GaTi2N (P6_3/mmc) / vdW-DF3-opt2 / a-axis length 2.996 angstrom / c-axis lattice parameter 13.225 angstrom; vs experiment: a = 3.004 Å (hexagonal)
Ir3La (R-3m) / GGA-PBE / a-axis length 5.409 angstrom / c-axis lattice parameter 26.702 angstrom; vs experiment: a = 5.32, c = 26.34 Å (rhombohedral PuNi3 type, hexagonal setting, diffraction)
Nb3Se5Cl7 (P2_1/m) / r2SCANh / a-axis length 8.121 angstrom / cell length b 12.685 angstrom / c-axis lattice parameter 8.303 angstrom / β 108.42 deg
Re2O7 (P212121) / rev-vdW-DF2 / a-axis length 5.472 angstrom / cell length b 12.553 angstrom / c-axis lattice parameter 15.316 angstrom; vs experiment: a = 5.448, b = 12.508, c = 15.196 Å (diffraction, on the paper's own axes)
Ba5(BO3)3F (Pnma) / optB88-vdW / a-axis length 7.594 angstrom / cell length b 14.831 angstrom / c-axis lattice parameter 10.324 angstrom; vs experiment: a = 7.608, b = 14.83, c = 10.287 Å (293 K, diffraction, on the paper's own axes)
Mn15Si26 (I-42d) / GGA-PBE / a-axis length 5.491 angstrom / c-axis lattice parameter 65.028 angstrom; vs experiment: a = 5.525 Å (298 K)
aragonite-type lead carbonate / r2SCAN0 / a-axis length 6.083 angstrom / cell length b 5.164 angstrom / c-axis lattice parameter 8.501 angstrom; vs experiment: a = 5.19 Å (oP20, on the paper's own axes)
C15 V2Ta / optB88-vdW / a-axis length 7.107 angstrom; vs experiment: a = 7.16 Å (MgCu2 type, neutron diffraction)
orthopyroxene-type manganese metagermanate / optB88-vdW / a-axis length 5.494 angstrom / cell length b 19.441 angstrom / c-axis lattice parameter 9.277 angstrom; vs experiment: a = 5.437, b = 19.245, c = 9.228 Å (diffraction, on the paper's own axes)
Fe2LuO4 (R-3m) / vdW-DF3-opt2 / a-axis length 3.404 angstrom / c-axis lattice parameter 25.110 angstrom; vs experiment: a = 3.437 Å ((1,1)-type)
BiKSe2 (R-3m) / B3LYP / a-axis length 4.355 angstrom / c-axis lattice parameter 23.362 angstrom; vs experiment: a = 4.264, c = 23.029 Å (298 K, synchrotron powder diffraction)
In3Lu5 (P6_3/mcm) / GGA-PBEsol / a-axis length 8.758 angstrom / c-axis lattice parameter 6.270 angstrom
CoBaF4 (Cmc2_1) / BLYP / a-axis length 4.255 angstrom / cell length b 15.116 angstrom / c-axis lattice parameter 6.009 angstrom; vs experiment: a = 4.21, b = 14.628, c = 5.852 Å (diffraction, on the paper's own axes)
H4B2O4 (P21/c) / revPBE+D3 / a-axis length 7.442 angstrom / cell length b 7.678 angstrom / c-axis lattice parameter 7.139 angstrom / β 116.48 deg
Rh2Si (Pnma) / SCAN / a-axis length 5.399 angstrom / cell length b 3.901 angstrom / c-axis lattice parameter 7.356 angstrom; vs experiment: a = 5.41, b = 3.93, c = 7.38 Å (X-ray diffraction, on the paper's own axes)
Nb2Mn4O9 (P-3c1) / r2SCAN+D3 (remark: D3 may have made this false) / a-axis length 5.307 angstrom / c-axis lattice parameter 14.226 angstrom; vs experiment: a = 5.335, c = 14.32 Å (Nb2Mn4O9 type)
NaBO2 (R-3c) / PBE+D3 / a-axis length 11.922 angstrom / c-axis lattice parameter 6.346 angstrom; vs experiment: a = 11.94, c = 6.49 Å
cesium silver antimony chloride double perovskite / HSE / a-axis length 10.798 angstrom; vs experiment: a = 10.701 Å (powder X-ray diffraction)
Ti2CS (P6_3/mmc) / r2SCAN0 / a-axis length 3.179 angstrom / c-axis lattice parameter 11.154 angstrom; vs experiment: a = 3.21, c = 11.22 Å (MAX phase)
cubic double perovskite strontium aluminum niobate / r²SCAN / a-axis length 7.788 angstrom; vs experiment: a = 7.779 Å (295 K, X-ray powder diffraction)
Hg3Cs2S4 (Ibam) / GGA-PBE / a-axis length 6.460 angstrom / cell length b 11.947 angstrom / c-axis lattice parameter 14.651 angstrom; vs experiment: a = 6.278, b = 11.601, c = 14.431 Å (293 K, diffraction, on the paper's own axes)
niggliite (SnPt) / revPBE+D3 / a-axis length 4.107 angstrom / c-axis lattice parameter 5.450 angstrom; vs experiment: a = 4.111, c = 5.439 Å (NiAs type (B8), X-ray diffraction)
bismuth tantalate (Pnna) / vdW-DF3-opt2 / a-axis length 5.677 angstrom / cell length b 11.786 angstrom / c-axis lattice parameter 4.989 angstrom; vs experiment: a = 5.638, b = 11.773, c = 4.961 Å (diffraction, on the paper's own axes)
θ-CuAl2 (I4/mcm) / r2SCAN+D4 / a-axis length 5.973 angstrom / c-axis lattice parameter 4.784 angstrom; vs experiment: a = 6.066, c = 4.874 Å (θ (tetragonal))